formula  symmetry  system  theory  calculated band gap [eV]  measured
MnAl5  P-62m  +0.5% biaxial strain in the (0001) plane  MN12-SX  0.00  -
Ba₂KAsO₅  Immm  -  GW (G0W0@HSE06)  4.45  -
Zn2PS4  I-42m  -  DFT (PBEsol)  0.00  -
ZnMg₅TeS₂Se₃  P1  -  GLLB-SC  4.16  -
In₂LaO₄I  P4/mmm  -  r2SCAN+D3(BJ)-ATM  0.49  -
Al₂RuTi₃  P4/mmm  -  DFT-LDA  0.00  -
Be₂Cs₂PAs  P6̄m2  -  hybrid DFT (HSE06)  0.90  -
YScIn2N4  C2/m  +2.4% biaxial strain in the (001) plane, other dimensions held  DD-PBE0  2.23  -
GaAgSeTe  Cc  pressure: 1.5 GPa  WC  0.29  -
Ca2Cu4Te3Se  Cm  -  DD-r2SCANH  1.69  -
gamma-Ge3N4  Fd-3m  -  evGW0@PBEsol  3.29  -
Ni₃Zr₈Ge  P422  in the unit cell of Zr₈Si₃Ge  DFT (r2SCAN)  0.00  -
Zn₃Cd₃S₂Se₄  P3m1  uniaxial strain ε = +1.6% along [11̄00]  hybrid DFT (HSE06)  1.74  -
Zn₄SSe₂Te  Pmm2  -  r2SCAN+rVV10  1.54  -
NiRh₃La₂  R3̄m  -  HSE12s  0.00  -
GaAgSSe  I2₁2₁2₁  -  OFR2  0.89  GaAgSSe (alloy, I-42d): band gap = 2.33 eV (nanostructure, UV-vis absorption edge extrapolation)
MgNb2O6  C2/m  -  DD-RSH-CAM  6.90  MgNb2O6 (Pbcn): optical gap = 4.2 eV (single crystal, 15 K, optical absorption edge)
Bi₄CaSrO₈  Cm  under biaxial strain of +1.2% in the (100) plane  HSE06+D3(BJ)  3.72  -
Nb₄S₃Se₅  P3m1  uniaxial strain ε = -1.2% along [11̄00]  HISS  0.00  -
V₂RbCsN₄  F4̄3m  uniaxial strain ε = -1% along [110]  DFT (r2SCAN)  0.77  -
Hf₃MgN  Pm3̄m  -  DFT (PBEsol)  0.00  -
cubic SnTe  -  under biaxial strain of -1% in the (111) plane  hybrid DFT (HSE06)  0.00  unstrained SnTe (NaCl type, Fm-3m): band gap = 0.3 eV
WMoTa₁₀  C2/m  under biaxial strain of +1.5% in the (001) plane  hybrid DFT (HSE06)  0.00  -
NbTlOBr₄  C2  sheared by +5.4% between the [010] and [100] axes  rev-vdW-DF2  1.01  -
TiNbCN  R3m  pressure: 7.5 GPa  optB88-vdW  0.00  -
4H-SiC  P63mc  +1% biaxial strain in the (10-10) plane  DFT-LDA  2.04  unstrained SiC (4H, P63mc): band gap = 3.26 eV (300 K)
SnB₂TiO₆  R3̄  -  HISS  3.65  -
PtRuZrSc  F4̄3m  -  hybrid DFT (HSE06)  0.00  -
Mg2CuGaTe4  I-42m  -  DSH  2.23  -
Cd₃Mg₂S₅  R3̄m  under biaxial strain of +1% in the (101̄0) plane  r2SCAN+rVV10  1.44  -
Nb3MoRu2  Cmmm  -1.5% biaxial strain in the (001) plane  hybrid DFT (HSE06)  0.00  -
Sn₃Si₆C  Imm2  pressure: 1 GPa  rSCAN  0.00  -